At the DFT (r2SCAN) level, TbFe₂B₂ (space group I4/mmm, tetragonal) shows a Re(ε) at 633 nm of -0.05 and a dielectric loss factor ε″ at 633 nm wavelength of 15. At the r²SCAN+rVV10 level, CsLuGeS₃ (space group P2₁/m, monoclinic) shows a V/N of 28.2 A^3/atom. In experiments on CrVO4 (orthorhombic CrVO4-type (phase III), Cmcm), the bulk modulus is 63 GPa (300 K, high-pressure powder XRD). At the r²SCAN+U level, CrVO₄ (chromium orthovanadate) (space group C2/m, monoclinic) shows a calculated direct band gap deformation potential ∂Eg,dir/∂ln V of 2.70 eV, a logarithmic derivative of the magnetic moment with respect to volume of -0.05 and a hydrostatic bulk modulus of 158 GPa. At the DFT (r2SCAN) level, GaSb₄F₁₃ (space group I4̄, tetragonal) shows a calculated direct band gap of 5.24 eV and a calculated band gap including spin-orbit coupling of 5.08 eV. According to DFT (r2SCAN), the 121Sb Mössbauer spectrum of LaNiRhSnSb (space group P4/nmm, tetragonal) has an isomer shift at Sb nuclei (InSb standard) of 0.59 mm/s, an eQV_zz(Sb) of 7.84 mm/s, an EFG Vzz (Sb) of -17.9 ×10²¹ V/m² and a Sb-site field-gradient asymmetry parameter of 0.00. At the r²SCAN+SOC level, K₂CaSnBr₆ (space group R3, rhombohedral) shows a valence-band spin splitting of 0.00 meV, a spin-splitting coefficient αVB of 0.07 eV Å, a SOC-induced conduction-band spin splitting of 32 meV and a k-linear conduction-band spin-splitting coefficient of 0.25 eV Å. According to DFT (r2SCAN), PdPtSn₂ (space group P2₁/m, monoclinic) has an ε2 at 3 eV excluding the intraband (Drude) term of 12 and an ε2 at 5 eV excluding the intraband (Drude) term of 8.1. According to DFT (r2SCAN), In₇Sb (space group Fm3̄m, cubic) has an ε2 at 3 eV excluding the intraband (Drude) term of 7.4 and an ε2 at 5 eV excluding the intraband (Drude) term of 1.3.